{"compound": "Er5Ge3N", "space_group": "P63/mcm, No. 193", "system": "(0001) surface plane", "method": "r2SCAN", "work function [eV]": 2.7}
{"compound": "CaNi2Si2", "space_group": "I4/mmm", "method": "HSE06", "calculated band gap [eV]": 0.0}
{"compound": "AgSn4Se8", "space_group": "R-3m", "method": "r2SCAN+rVV10", "calculated band gap [eV]": 0.0}
{"compound": "Ag3YP2S8", "space_group": "C2/c, No. 15", "method": "HSE06", "calculated band gap [eV]": 3.0}
{"compound": "CuNaTe2", "space_group": "P21/c, No. 14", "method": "r2SCAN+rVV10", "average volume per atom [Å^3/atom]": 26}
{"compound": "FeNi4Pt4", "space_group": "I4/mmm", "system": "neutral Fe vacancy, Fe-rich", "method": "r2SCAN", "defect formation enthalpy ΔHf [eV]": 2.3}
{"compound": "V2Ca3O7", "space_group": "Cmc21, No. 36", "method": "HSE06", "calculated band gap [eV]": 2.2}
{"compound": "monoclinic FePO4", "method": "r2SCAN+U", "maximum local magnetic moment [μB]": 3.90, "magnetization [T]": 0.00, "energetic preference for ferromagnetism over the lowest-lying alternative ordering [meV per magnetic atom]": -29, "experiment": "FePO4 (Pnma): ordered moment = 4.15 μB (for Fe, at 2 K, by neutron diffraction, on a powder)"}
{"compound": "Ni2GdGe2", "space_group": "I4/mmm, No. 139", "method": "r2SCAN", "average volume per atom [Å^3/atom]": 16}
{"compound": "AlScN2", "space_group": "P63mc, No. 186", "method": "r2SCAN+rVV10", "ρ [g cm⁻³]": 3.69, "cohesive energy [eV atom⁻¹]": 6.14}
{"compound": "Ga2Ag2Se3S", "space_group": "C2, No. 5", "method": "HSE06", "calculated smallest direct gap [eV]": 1.59, "ρ [g cm⁻³]": 5.35, "E_compound − E_competing phases [meV per atom]": 3}
{"compound": "Mg4CdSe5", "space_group": "P3m1", "system": "Li on Mg's site", "method": "derived from HSE06, and from the study of a defect (r2SCAN+rVV10, against HSE06's band edges, with one trapped carrier's self-interaction removed)", "energy separation between the dopant's acceptor level and the closer band edge [eV]": 0.52}